DFT results

BiNbO4 [Cmmm] by PBEsol+SOC -> volume 14 Å³ per atom; vs measured: BiNbO4 (P-1): volume = 13.55 Å³/atom (diffraction)
beta-tridymite SiO2 [P63/mmc, No. 194], ε_biax = +1.6% in the (10-10) plane by PBE+D3(BJ) (remark: doubtful) -> hole eff. mass (directional harmonic avg.) 1.454 m0
N3 Ta2 W1 [P3, No. 143] by r2SCAN -> formation energy -1.0 eV atom⁻¹
spinel Na2WO4, under 5 GPa by HSE06@PBE -> computed band gap Eg 6.8 eV
Ni2GeSi [Pmc21], -1.2% biaxial strain in the (001) plane by PBEsol -> lattice parameter along the a axis 3.387 Å, b-axis length 5.561 Å, unit-cell edge length c 5.259 Å, crystallographic density Dx 7.314 g/cm^3, average distance from each atom to its closest neighbor 2.292 Å, shortest Ni–neighbor distance in the first coordination shell 2.268 Å
RbLuV2O7 [P4/mmm] by PBE+U -> largest on-site spin moment 0.000 μ_B
Nb2 O5 [Cm, No. 8] by r2SCAN+rVV10 -> volume 13 Å³ per atom; vs measured: Nb2 O5 (C2/c): volume = 11.91 Å³/atom (diffraction)
ordered W0.5Mo0.5Se0.5Te1.5 [Pm, No. 6] by PBE+D3(BJ) -> volume 23 Å³ per atom
Ti8Co7Al15 [Imm2] by PBE -> largest on-site spin moment 0.000 μ_B
C1 N1 Ti2 [Pmm2, No. 25], -0.8% [010] uniaxial strain by PBE -> electronic density of states near the Fermi level (within about 0.2 eV) 0.741 states/eV per atom, mean magnitude of the group velocity on the Fermi surface 2.318 10⁵ m/s, energy relative to the unstrained structure 0.743 meV/atom, longitudinal stress in uniaxial tension (+) or compression (−) -3.150 GPa
RuCo3Si4 [R3] by LDA (remark: doubtful: it includes the strain energy of another functional's geometry) -> formation energy -0.7 eV atom⁻¹
Al1 La2 Lu1 O6 [R-3, No. 148] by SevenNet-l3i5 (machine-learned potential) (remark: without LO-TO splitting) -> top zone-centre optical mode 681 cm-1
B3 N4 Sb1 [Imm2, No. 44], under 3 GPa by r2SCAN -> electronic density of states near the Fermi level (within about 0.2 eV) 0.192 states/eV per atom
GeMoO5 [Pmn21], +3% uniaxial strain along [010] by PBEsol -> longest Ge bond length in the first coordination shell 2.157 Å, strain averaged over the two transverse directions -0.464 %
rock-salt AlN, under 10 GPa by LAK -> incompressibility 320 GPa; vs measured: AlN (Fm-3m) at ambient pressure: bulk modulus = 304 GPa (shock compression equation of state)
Ta [I4/mmm] by MACE-MPA-0 (machine-learned potential) -> maximum zone-centre phonon frequency ω_max of the modelled cell 138.3 cm-1